{"formula": "ZnBi2O4", "sg": "C2/m, no. 12", "xc": "HSE06 hybrid DFT", "remark": "doubtful", "directionally averaged hole effective mass (harmonic mean) [m_0]": 2.048}
{"formula": "c-HfO2", "experiment": "HfO2 (phase not stated): band gap 5.9 eV", "xc": "HSE12", "calculated bandgap [eV]": 5.93}
{"formula": "BiSb3SeTe5", "case": "sheet, +2% uniaxial strain in its plane, at right angles to a shortest lattice vector", "xc": "HSE06@PBE", "remark": "doubtful", "electron affinity [eV]": 4.25}
{"formula": "RuIrO4", "sg": "Cmmm, no. 65", "case": "under uniaxial strain of +2% in the [010] direction", "xc": "DFT (PBEsol)", "cell volume per atom [A^3/atom]": 10.6}
{"formula": "LiInO2", "sg": "R-3m, no. 166", "xc": "DFT (PBEsol)", "D_calc [g/cm3]": 4.728, "⟨dNN⟩ [Å]": 1.881, "unit-cell edge length a [Å]": 3.287, "lattice parameter c [Å]": 17.31, "average distance from the Li site to its 2 nearest neighbors [Å]": 1.774}
{"formula": "Nb3Fe2Ni", "sg": "I4/mmm, no. 139", "case": "in the unit cell of Hf3Fe2Ni", "xc": "r2SCAN meta-GGA", "remark": "doubtful", "net magnetization [μB per atom]": 0.25}
{"formula": "Au6Si", "sg": "R-3, no. 148", "xc": "HSE06 hybrid DFT", "DOS within ~0.2 eV of EF [states/eV per atom]": 0.222}
{"formula": "Cs2TaBr4I2", "sg": "I4/mmm, no. 139", "xc": "r2SCAN meta-GGA", "formation energy [eV per atom]": -1.52}
{"formula": "CH2N4", "sg": "P1, no. 1", "experiment": "formation enthalpy 237.1 kJ/mol (quoted from the NIST WebBook)", "xc": "RPA@r2SCAN", "remark": "doubtful: it includes the strain energy of another functional's geometry", "formation energy [eV per atom]": 0.32}
{"formula": "KAuSe2O8", "sg": "P-1", "case": "on the lattice of KAuS2O8", "xc": "DFT (PBEsol)", "directionally averaged hole effective mass (harmonic mean) [m_0]": 2.177, "median of the optical transition energies [eV]": 7.043}
{"formula": "HgAg4", "sg": "Immm, no. 71", "xc": "r2SCAN meta-GGA", "bulk modulus B [GPa]": 92}
{"formula": "Y3GaO6", "sg": "Cmc21, no. 36", "case": "under uniaxial strain of +0.8% in the [100] direction", "xc": "PET-MAD-S 1.6+D3(BJ) (machine-learned potential)", "cell volume per atom [A^3/atom]": 13.2}
{"formula": "UCo2Ni2In", "sg": "C2221, no. 20", "xc": "DFT-LDA", "DOS within ~0.4 eV of EF [states/eV per atom]": 1.215}
{"formula": "AgRu7", "sg": "Fm-3m", "xc": "MACE-MPA-0 (machine-learned potential)", "cell volume per atom [A^3/atom]": 14.2}
{"formula": "Cs3AlF6", "sg": "Fm-3m", "experiment": "volume 20.26 Å³/atom (diffraction)", "xc": "DFT (PBEsol)", "cell volume per atom [A^3/atom]": 19.6}
{"formula": "β-Li3TaO4", "sg": "C2/c", "case": "at 10 GPa", "experiment": "Li3TaO4 (C2/c) at ambient pressure: volume 9.43 Å³/atom (293 K, diffraction)", "xc": "MACE-MPA-0 (machine-learned potential)", "cell volume per atom [A^3/atom]": 8.9}
{"formula": "Sn3S2Se4", "sg": "P3m1, no. 156", "xc": "SCAN", "remark": "doubtful: it includes the strain energy of another functional's geometry", "formation energy [eV per atom]": -0.38}
{"formula": "Co4Fe5Ni", "sg": "P2/m, no. 10", "xc": "DFT (PBEsol)", "cell volume per atom [A^3/atom]": 10.9}
{"formula": "Pd12AuSn3", "sg": "P4/mmm, no. 123", "case": "under uniaxial strain of -1% in the [001] direction", "xc": "DFT (PBEsol)", "cell volume per atom [A^3/atom]": 15.5}
{"formula": "Li4UO5", "sg": "I4/m", "case": "+2.25% biaxial strain in the (001) plane, other dimensions held", "xc": "DD-r2SCANH", "calculated direct gap Eg,dir [eV]": 5.147}
{"formula": "Ta2Mn3Al", "sg": "P4/mmm", "case": "-3.6% biaxial strain in the (110) plane, other dimensions held", "xc": "PBEsol+DMFT", "long-time d-shell moment in the paramagnet (maximum over sites) [μB]": 0.610, "max. instantaneous d moment [μB]": 1.921, "QP mass enhancement": 1.557}
{"formula": "HfTi2Zn3", "sg": "P4/mmm, no. 123", "xc": "PET-OMat-S (machine-learned potential)", "G_VRH [GPa]": 48.67, "aggregate Young's modulus Y (VRH) [GPa]": 127.6, "elastic modulus C11 [GPa]": 139.5, "elastic modulus C12 [GPa]": 99.27, "elastic modulus C13 [GPa]": 99.22, "elastic modulus C33 [GPa]": 137.8}
{"formula": "Mo3S4Se2", "sg": "Cm, no. 8", "xc": "rev-vdW-DF2", "formation energy [eV per atom]": -0.92}
{"formula": "Ba2Ni2Al", "sg": "Immm, no. 71", "xc": "PBEsol+DMFT", "calculated bandgap [eV]": 0.00}
{"formula": "anti-B-sesquioxide-type Mg3N2", "sg": "C2/m, no. 12", "xc": "mBJ", "remark": "doubtful", "directionally averaged hole effective mass (harmonic mean) [m_0]": 0.774}
{"formula": "YAl2", "sg": "Fd-3m", "xc": "DFT (PBEsol)", "DOS within ~0.2 eV of EF [states/eV per atom]": 0.640}
{"formula": "Ti3Br2Cl4", "sg": "P3m1, no. 156", "xc": "SevenNet-0+D3(BJ) (machine-learned potential)", "formation energy [eV per atom]": -1.51}
{"formula": "HgF", "sg": "I4/mmm, no. 139", "case": "under 1 GPa", "xc": "HSE06+D3", "frequency of the lowest Γ-point optical mode (negative values denote imaginary frequencies) [1/cm]": 38.81}
{"formula": "ordered Sn1.5Si1.5C", "sg": "P3m1, no. 156", "xc": "MACE-MPA-0 (machine-learned potential)", "formation energy [eV per atom]": 0.17}
{"formula": "Tb3ZrAs4", "sg": "Cmmm, no. 65", "xc": "PET-OMat-S (machine-learned potential)", "frequency of the lowest Γ-point optical mode (negative values denote imaginary frequencies) [1/cm]": 77.99}
{"formula": "Mg3Mn3Se2Te4", "sg": "P3m1, no. 156", "xc": "MACE-MPA-0 (machine-learned potential)", "formation energy [eV per atom]": -0.62}
{"formula": "HgTa2O6", "sg": "P42/mnm", "xc": "vdW-DF2", "calculated direct gap Eg,dir [eV]": 2.527}